DFT results

formula	space group	system	functional	remark	result	observed
cubic Cs₂KAsF₆	Fm3̄m	-	PET-MAD-S 1.6 (machine-learned potential)	-	longitudinal speed of sound in a polycrystal 3.787 km/s; transverse speed of sound in a polycrystal 2.057 km/s; elastic Debye temperature 253.2 K	-
ZnAs2	Pa-3	-	r²SCAN	-	density 6.037 g/cm³; mean distance to the nearest neighbour 2.445 Å; lattice constant a 6.187 Å; shortest distance from Zn to another atom 2.596 Å	ZnAs2 (monoclinic, P21/c): density = 4.94 g/cm³
cubic TaPd₇ intermetallic	Fm3̄m	-	PBEsol+DMFT	-	largest lasting moment of a d shell in the paramagnet 0.052 μB; largest instantaneous moment of a d shell 0.718 μB; mass enhancement of the quasiparticles 1.064	-
orthorhombic strontium zinc fluoride (SrZnF₄)	Cmcm	-	GGA-PBEsol	-	volume 14.2 Å³ per atom	SrZnF4 (I41/a): volume = 14.42 Å³/atom (diffraction)
ordered NbS₁.₅Te₀.₅	-	isolated sheet	r²SCAN	-	density of states within about 0.2 eV of the Fermi level 0.759 states/eV per atom	-
orthorhombic Pb₄SSe₂Te	F222	-	MN12-SX	doubtful	extinction coefficient at 589 nm 0.557	-
tetragonal Hf₂Sn intermetallic	I4/mmm	biaxial ε∥ = +1.5%, (001) plane	LDA	doubtful: the average over energy may be far from the value at the Fermi level itself, and can even change the other way	density of states within about 0.2 eV of the Fermi level 0.527 states/eV per atom	-
tetragonal magnesium manganese selenide (MgMnSe₂)	P4/mmm	-	HSE	not the ground state	net magnetic moment 1.25 μB per atom	-
cubic strontium lead oxide (Sr₃PbO₄)	Pm3̄m	lattice parameters set to Sr₃CaO₄ values	PBEsol+U	-	shear modulus (Hill average) 59.51 GPa; Young's modulus (Hill average) 153.3 GPa; elastic constant C11 236.7 GPa; elastic constant C12 62.47 GPa; elastic constant C44 45.93 GPa	-
C6H4S4	P-1	at 3 GPa	SCAN	-	hole mass (harmonic mean over directions) 1.848 m_e	-
tetragonal barium ruthenium oxide (BaRuO₄)	I4₁/amd	-	GGA-PBEsol	-	formation energy -1.67 eV per atom	-
orthorhombic tungsten titanium molybdenum telluride (WTiMo₂Te₈)	Imm2	-	LDA	doubtful: it includes the strain energy of another functional's geometry	formation energy -0.24 eV per atom	-
Ti2As	Pnma	on the lattice of Ti2P	r²SCAN	-	mean distance to the nearest neighbour 2.506 Å; mean distance from the As site to its 9 nearest neighbours 2.583 Å	-
hexagonal Hf₃RhCo₂Al₃ intermetallic	P6̄2m	-	LDA+SOC	-	density of states within about 0.2 eV of the Fermi level 0.621 states/eV per atom	-
Mn3Sn2	Pnma	-2.25% biaxial strain in the (001) plane	HSE12	-	net magnetic moment 2.53 μB per atom	-
triclinic gold aluminum tin selenide (AuAlSnSe₄)	P1	-	TASK	doubtful: so small a gap may close between the k-points	onset of strong absorption (10 per μm) 0.310 eV; reflectance at 589 nm 27.50 %; refractive index at 589 nm 3.012; extinction coefficient at 589 nm 0.723; refractive index at 193 nm 2.148; extinction coefficient at 193 nm 1.573	-
rhombohedral Li₂TeI₆	R3̄	-	rVV10	-	formation energy -0.98 eV per atom	-
orthorhombic AgSbTe₂	Cmmm	-	SevenNet-l3i5 (machine-learned potential)	-	volume 28.5 Å³ per atom	AgSbTe2 (P4/mmm): volume = 27.91 Å³/atom (293 K, diffraction)
trigonal strontium nickel bismuth oxide (Sr₃NiBi₂O₉)	P3̄m1	-	GGA-PBEsol	without LO-TO splitting	highest zone-center phonon frequency 606 cm⁻¹	-
orthorhombic PtPdCdIn intermetallic	Pmmm	-	optPBE-vdW	-	volume 18.1 Å³ per atom	-
orthorhombic potassium palladium selenide (K₂PdSe₂)	Cmc2₁	lattice parameters set to K₂PdS₂ values	r²SCAN	-	onset of strong absorption (10 per μm) 2.044 eV; refractive index at 589 nm 3.366; refractive index at 193 nm 1.574; extinction coefficient at 193 nm 1.072	-
rhombohedral Eu₂PBr	R3̄m	+1% uniaxial deformation along [112̄0]	GGA-PBEsol	-	net magnetic moment 3.47 μB per atom	-
AgSnAs	C2	on the lattice of AuSnAs	SCAN	-	density of states within about 0.2 eV of the Fermi level 0.131 states/eV per atom	-
tetragonal H₄Pb₂CuO₄Br₂	P4mm	-	GW (G₀W₀@r²SCAN)	-	onset of strong absorption (10 per μm) 6.200 eV; reflectance at 589 nm 9.075 %; refractive index at 589 nm 1.862; extinction coefficient at 589 nm 0.000; refractive index at 193 nm 2.299; extinction coefficient at 193 nm 0.240	-